With DFT (PBEsol), we obtain for CHfTi (space group No. 69) (fixed HfMoC cell) an electron-phonon coupling constant λ of 0.698 and an electronic mean free path at T = 300 K of 2.772 nm.
With DFT (PBEsol), we obtain for As$_{2}$BaP (space group No. 12) a calculated lowest direct bandgap of 0.679 eV.
With DFT (PBEsol), we obtain for NaLiBe2P2 (space group P-3m1) an atomic volume of 15.1 Å³/atom.
With SevenNet-l3i5 (machine-learned potential), we obtain for Ca$_{2}$Sb (space group No. 129) an atomic volume of 32.3 Å³/atom. When Ca2Sb (I4mm) is measured, the volume is 30.04 Å³/atom (diffraction).